Simulation summary

Task: estimate the r²SCAN result for Pr3Ru2Cu in Pnma (no spin).
Answer: cell volume per atom 23.1 Å³/atom

Task: estimate the r2SCAN+rVV10 result for alpha-MoNiO$_4$.
Answer: cell volume per atom 12.0 Å³/atom

Task: estimate the r²SCAN result for V$_6$N$_5$ in Cmmm.
Answer: cell volume per atom 9.4 Å³/atom

Q: What does r2SCAN+U give for Ba$_6$Mn$_5$V$_2$O$_{42}$P$_{11}$ in P1?
A: The cell volume per atom is 13.3 Å³/atom.

Q: What does r²SCAN give for NbAs in Pmmn?
A: The cell volume per atom is 17.4 Å³/atom.
Experiment gives NbAs (I41md) a volume of 17.39 Å³/atom (diffraction).

Q: What does r²SCAN give for BaNi5Ge3 in Cmcm?
A: The cell volume per atom is 15.5 Å³/atom.

Task: estimate the r2SCAN+rVV10 result for La5Cu3GaSi4BrF in R3m.
Answer: cell volume per atom 22.3 Å³/atom

Q: What does r²SCAN give for Zn$_5$Sc$_4$Li in C2/m?
A: The cell volume per atom is 17.9 Å³/atom.

Q: What does HSE06 give for Ba12Sr5RhU6O36 in P-1?
A: The cell volume per atom is 17.0 Å³/atom.

Q: What does r²SCAN give for Tc$_2$CaGe$_2$ in I4/mmm?
A: The cell volume per atom is 18.4 Å³/atom.

Task: estimate the r²SCAN result for ZnTi$_3$C in Pm-3m.
Answer: cell volume per atom 14.3 Å³/atom

Q: What does r2SCAN+rVV10 give for WRb$_2$S$_4$ in C2/m?
A: The cell volume per atom is 30.2 Å³/atom.
When WRb2S4 (Pnma) is measured, the volume is 29.87 Å³/atom (diffraction).

Task: estimate the r²SCAN result for CdMgSr$_2$As$_2$Se in P2/m.
Answer: cell volume per atom 27.0 Å³/atom

Task: estimate the r2SCAN+rVV10 result for beta-V$_2$O$_5$.
Answer: cell volume per atom 11.1 Å³/atom
Measurements on V2O5 (Pmmn) find a volume of 12.80 Å³/atom (292 K, diffraction).

Task: estimate the optB86b-vdW result for GaOCl in Pca21.
Answer: cell volume per atom 20.0 Å³/atom

Q: What does r²SCAN give for RhCd in Pm-3m?
A: The cell volume per atom is 16.3 Å³/atom.